First-principles data

According to DFT-r2SCAN, AlB2-type yttrium diboride has an average DOS within approximately ±0.2 eV of the Fermi level of 0.286 states/eV per atom, an average electron speed at the Fermi level of 6.518 10⁵ m/s, a ħω_p (directional average) of 5.217 eV, a Drude plasma frequency for light polarized in the basal plane of 5.403 eV, a Drude plasma frequency for light polarized along c of 4.825 eV and a mean ρ_0 × λ over crystal directions of 12.22 10⁻¹⁶ Ω m².
According to DFT-PBE, NaI (Fm-3m) (remark: without LO-TO splitting) has a top zone-centre optical mode of 103 cm⁻¹. In the lab, NaI (Fm-3m) shows a highest zone-centre phonon of 115 cm⁻¹ (film, far-infrared transmission).
At the DFT-PBEsol level, Mg₃ScB₈ (P6/mmm, #191) shows an average DOS within approximately ±0.4 eV of the Fermi level of 0.176 states/eV per atom, an arithmetic mean of the Voigt and Reuss shear moduli of 144.7 GPa, an E_Hill of 336.1 GPa, an elastic constant C11 of 471.9 GPa, an elastic constant C13 of 41.15 GPa and an elastic constant C33 of 314.9 GPa.
According to DFT-PBE, rhombohedral elemental antimony (at p = 1 GPa) (remark: doubtful) has an average DOS within approximately ±0.2 eV of the Fermi level of 0.070 states/eV per atom.
According to DFT-PBEsol, ZrTaNb₂N₄ (P4mm, #99) (remark: without LO-TO splitting) has a top zone-centre optical mode of 590 cm⁻¹.
At the DFT-PBE level, ε-trinickel nitride shows a heat of formation of 0.03 eV/atom.
At the DFT-PBEsol level, ordered Ga₀.₅Al₀.₅N (R3m, #160) shows a bulk modulus B_0 of 195 GPa.
At the DFT-r2SCAN level, ordered Mg₀.₅Zn₀.₅O (P3m1, #156) (under uniaxial strain of +1.5% in the [0001] direction) shows an energy relative to the unstrained structure of 1.047 meV per atom and a longitudinal stress in uniaxial tension (+) or compression (−) of 2.017 GPa.
According to MACE-MPA-0 (machine-learned potential), WSiC₂ (R3m, #160) has an elastic constant C44 of 71.26 GPa, a Poisson's ratio from the Hill-averaged bulk and shear moduli of 0.287, a longitudinal wave velocity of the polycrystalline aggregate of 5.853 km/s, a v_t (polycrystal) of 3.199 km/s and a θ_D from the mean sound velocity of 470.6 K.
According to revTPSS, HfOs (Pm3̄m, #221) has a V/N of 16.7 Å^3/atom. In the lab, HfOs (Pm-3m) shows a volume of 16.99 Å³/atom (diffraction).
According to DFT-PBEsol, α-molybdenum diboride has a V/N of 8.6 Å^3/atom. As measured, it has a volume of 8.36 Å³/atom (diffraction).
At the DFT-PBEsol level, BaZn2P2 (I4/mmm) shows an elastic constant C33 of 95.48 GPa, an elastic constant C44 of 26.31 GPa, a Poisson's ratio from the Hill-averaged bulk and shear moduli of 0.267, a longitudinal wave velocity of the polycrystalline aggregate of 4.490 km/s, a v_t (polycrystal) of 2.533 km/s and a θ_D from the mean sound velocity of 307.0 K.
According to GW (G₀W₀@PBE), rocksalt lithium chloride (Fm3̄m, #225) (at p = 7.5 GPa) has a theoretical direct gap E_g,dir of 9.794 eV. Measurements on LiCl (NaCl structure, Fm-3m) at ambient pressure find a band gap of 9.4 eV.
At the DFT-PBEsol level, beta1-Cu3Al (Fm-3m) (at 5 GPa) shows a V/N of 11.6 Å^3/atom.
According to HSE06@PBE, KAs₄O₆Br (P6/mmm, #191) has a theoretical band gap of 4.17 eV.
At the MACE-MPA-0 (machine-learned potential) level, LiCd₂P₂ (I4/mmm, #139) shows a softest optical mode frequency at q = 0 (negative if unstable) of -146.3 cm⁻¹.
At the HSE06@PBE level, elpasolite Cs₂NaYBr₆ (Fm3̄m, #225) shows a theoretical band gap of 5.62 eV.
According to MACE-MPA-0 (machine-learned potential), HfRhCoAl (P4mm, #99) has an arithmetic mean of the Voigt and Reuss shear moduli of 53.73 GPa, an E_Hill of 146.8 GPa, an elastic constant C11 of 233.1 GPa, an elastic constant C12 of 136.5 GPa, an elastic constant C13 of 172.7 GPa and an elastic constant C33 of 213.9 GPa.
According to DFT-PBEsol, RbYS₂ (R3̄m, #166) has an elastic constant C33 of 83.52 GPa, an elastic constant C44 of 28.33 GPa, a Poisson's ratio from the Hill-averaged bulk and shear moduli of 0.243, a longitudinal wave velocity of the polycrystalline aggregate of 4.764 km/s, a v_t (polycrystal) of 2.774 km/s and a θ_D from the mean sound velocity of 307.6 K.
According to PBEsol on HSE06 bands with spin–orbit coupling, hexagonal indium(III) nitride (biaxial ε_∥ = +4.5%, (0001) plane) has an electron mobility (directional average, 300 K) of 5235 cm²/Vs, a mean μ_e in the strained plane at 300 K of 5776 cm²/Vs, an electron mobility μ_e normal to the strain plane at 300 K of 4153 cm²/Vs, an orientation-averaged mobility of holes at 300 K of 83.57 cm²/Vs, an average μ_h in the strain plane at 300 K of 47.01 cm²/Vs and a hole mobility perpendicular to the strained plane at 300 K of 156.7 cm²/Vs. In the lab, unstrained InN (P63mc) shows an electron mobility of 3300 cm²/(V s). In the lab, unstrained InN (wurtzite, P63mc) shows a hole mobility of 30 cm²/(V s) (300 K).
At the DFT-PBE level, hcp yttrium (at p = 2 GPa) shows an average DOS within approximately ±0.2 eV of the Fermi level of 1.950 states/eV per atom and an average electron speed at the Fermi level of 2.582 10⁵ m/s.
According to GFN1-xTB (tight binding), NbTi₃N₄ (Cmmm, #65) has an arithmetic mean of the Voigt and Reuss shear moduli of 119.1 GPa, an E_Hill of 306.8 GPa, a Poisson's ratio from the Hill-averaged bulk and shear moduli of 0.288, a longitudinal wave velocity of the polycrystalline aggregate of 7.493 km/s, a v_t (polycrystal) of 4.088 km/s and a θ_D from the mean sound velocity of 664.6 K.
At the DFT-r2SCAN level, rocksalt lanthanum monosulphide (at p = 2 GPa) shows an average DOS within approximately ±0.2 eV of the Fermi level of 0.535 states/eV per atom, an average electron speed at the Fermi level of 7.450 10⁵ m/s, a ħω_p (directional average) of 5.942 eV and a mean ρ_0 × λ over crystal directions of 11.10 10⁻¹⁶ Ω m².
According to DFT-PBEsol, rock-salt LuS (Fm-3m) (+1.5% biaxial strain in the (001) plane) has a V/N of 19.2 Å^3/atom. In the lab, unstrained LuS (Fm-3m) shows a volume of 18.82 Å³/atom (diffraction).